TeMoO6 (space group P4cc) / RPBE / cell volume per atom: 14 Å^3/atom
tetragonal VScCaSrO<sub>6</sub> (space group I-4, tetragonal) / CHGNet 0.3.0 (machine-learned potential) / cell volume per atom: 12 Å^3/atom
orthorhombic CuIrGe<sub>2</sub> (space group Pnnm, orthorhombic) / PET-MAD-S 1.6 (machine-learned potential) / cell volume per atom: 16 Å^3/atom
monoclinic AlIn<sub>5</sub>N<sub>4</sub>P<sub>2</sub> (space group Cm, monoclinic) / DFT-LDA / cell volume per atom: 17 Å^3/atom
trigonal Zn<sub>2</sub>Mg<sub>2</sub>S<sub>3</sub>Se (space group P3m1, trigonal) / GGA-PBEsol / cell volume per atom: 22 Å^3/atom
W2S3Se (space group Pm) / PBE+D3(BJ) / cell volume per atom: 18 Å^3/atom
orthorhombic Hf (space group Cmcm, orthorhombic) / PET-OMAD-S (machine-learned potential) / cell volume per atom: 22 Å^3/atom [measured: Hf (P63/mmc): volume = 22.38 Å³/atom (diffraction)]
tetragonal ordered Zn<sub>0.5</sub>Hg<sub>0.5</sub>S (space group P-4m2, tetragonal) / GGA-PBEsol / cell volume per atom: 22 Å^3/atom
MgZnSSe (space group P3m1) / GGA-PBE / cell volume per atom: 23 Å^3/atom
monoclinic ordered Cs<sub>0.8</sub>Rb<sub>0.2</sub>F (space group C2/m, monoclinic) / GGA-PBE / cell volume per atom: 28 Å^3/atom
monoclinic W<sub>2</sub>Nb<sub>5</sub>TiC<sub>4</sub> (space group Pm, monoclinic) / PET-OMat-S (machine-learned potential) / cell volume per atom: 14 Å^3/atom
tetragonal PbZrBa<sub>2</sub>O<sub>6</sub> (space group P4/mmm, tetragonal) / GGA-PBEsol / cell volume per atom: 15 Å^3/atom
rhombohedral Ga<sub>2</sub>InScO<sub>6</sub> (space group R3, rhombohedral) / SevenNet-0 (machine-learned potential) / cell volume per atom: 11 Å^3/atom
tetragonal Au<sub>4</sub>KGe<sub>2</sub> (space group I4/mcm, tetragonal) / PET-OMAD-S (machine-learned potential) / cell volume per atom: 21 Å^3/atom
monoclinic SnZrSe<sub>4</sub> (space group P2/m, monoclinic) / PBE+D3(BJ) / cell volume per atom: 25 Å^3/atom
monoclinic AlIn<sub>5</sub>N<sub>4</sub>As<sub>2</sub> (space group Cm, monoclinic) / PET-MAD-S 1.6 (machine-learned potential) / cell volume per atom: 18 Å^3/atom
rhombohedral Sn<sub>2</sub>K<sub>2</sub>O<sub>3</sub> (space group R-3m, rhombohedral) / SevenNet-0+D3(BJ) (machine-learned potential) / cell volume per atom: 21 Å^3/atom [measured: volume = 21.28 Å³/atom (diffraction)]
ZnCdCr4S8 (space group F-43m) / PET-OMat-S (machine-learned potential) / cell volume per atom: 19 Å^3/atom
V<sub>2</sub>CP MAX phase (space group P6<sub>3</sub>/mmc, hexagonal) / PET-OMat-S (machine-learned potential) / cell volume per atom: 11 Å^3/atom
InAlNSb (space group P3m1) / GGA-PBEsol / cell volume per atom: 21 Å^3/atom
monoclinic ordered Sn<sub>0.5</sub>Ge<sub>0.5</sub>O<sub>2</sub> (space group P2<sub>1</sub>/m, monoclinic) / DFT-LDA / cell volume per atom: 12 Å^3/atom
hexagonal ordered Si<sub>0.5</sub>Sn<sub>0.5</sub> (space group P6<sub>3</sub>mc, hexagonal) / GGA-PBEsol / cell volume per atom: 27 Å^3/atom
monoclinic Al<sub>4</sub>GeO<sub>8</sub> (space group C2/m, monoclinic) / MACE-MPA-0 (machine-learned potential) / cell volume per atom: 10 Å^3/atom
Pb2SeTe (space group R-3m) / PET-OMat-S (machine-learned potential) / cell volume per atom: 33 Å^3/atom